When ordered AlAs$_{0.5}$Sb$_{0.5}$ (space group R3m) (pressurized to 2 GPa) is calculated with HSE06@PBE, the calculated smallest direct gap is 1.219 eV.

We ran HSE03 on bismuth telluride (space group R$\bar{3}$m) (+2% equibiaxial strain in (0001), other strain components zero) and found that its calculated smallest direct gap is 0.424 eV. Measurements on unstrained Bi2Te3 (R-3m) find a smallest direct gap of 0.18 eV.

When ilmenite CdSnO3 (space group R-3) is calculated with revTPSS, the calculated smallest direct gap is 1.309 eV. In experiments on CdSnO3 (R-3), the band gap is 3.07 eV (ilmenite).

When Zn4Ta2O9 (space group P-3c1) (+3% biaxial strain in the (10-10) plane) is calculated with r2SCAN meta-GGA, the calculated smallest direct gap is 3.724 eV.

We ran HSEsol on wurtzite aluminum nitride (space group P6$_3$mc) (-2.4% equibiaxial strain in (10$\bar{1}$0), other strain components zero) and found that its calculated smallest direct gap is 5.701 eV. Experiment gives unstrained AlN (adamantine, P63mc) a band gap of 6.2 eV (300 K).

We ran r2SCAN+D4 on GaMg$_2$AgSe$_4$ (space group Pmn2$_1$) (+3.6% equibiaxial strain in (010), other strain components zero) and found that its calculated smallest direct gap is 1.782 eV.

We ran HSE06@PBE on ordered Al$_{0.5}$Ga$_{1.5}$O$_3$ (space group Cm) (biaxially strained by +1.5% in the (001) plane) and found that its calculated smallest direct gap is 4.301 eV. In the lab, Al0.5Ga1.5O3 (alloy, monoclinic beta, C2/m) shows a band gap of 5.15 eV (film, XPS energy loss onset).

We ran DFT-LDA on Li2BiNbO6 (space group R-3) and found that its calculated smallest direct gap is 1.693 eV.

When ScBN2 (space group P3m1) is calculated with DFT (PBE), the calculated smallest direct gap is 2.012 eV.

We ran HSE06@PBE on a sheet of Sb2SeTe2 (+1.5% biaxial strain in its plane) (remark: doubtful) and found that its calculated smallest direct gap is 1.309 eV.

We ran PBE+D3 on ordered SnS$_{0.5}$Se$_{1.5}$ (space group P$\bar{3}$m1) (pressurized to 1 GPa) and found that its calculated smallest direct gap is 0.997 eV.

We ran DFT (PBEsol) on SnSi$_2$CO$_8$ (space group C2) and found that its calculated smallest direct gap is 3.016 eV.

When ordered W$_{0.5}$Mo$_{0.5}$S$_2$ (space group P$\bar{6}$m2) (+2% strain applied along the [1$\bar{1}$00] axis) is calculated with GLLB-SC, the calculated smallest direct gap is 1.705 eV. In experiments on unstrained W0.5Mo0.5S2 (alloy, P63/mmc), the smallest direct gap is 1.86 eV (300 K, A exciton transition energy, exciton binding not added).

When ordered Na$_{0.5}$Li$_{0.5}$S (space group P3m1) (biaxially strained by +0.5% in the (0001) plane) is calculated with HSE06@PBE, the calculated smallest direct gap is 2.306 eV.

We ran LDA (VWN) on 1T-HfSe2 (space group P-3m1) and found that its calculated smallest direct gap is 1.256 eV. Experiment gives it a smallest direct gap of 2.02 eV (1T, reflectivity).

When NaAgBrI (space group R3m) is calculated with MS2, the calculated smallest direct gap is 2.412 eV.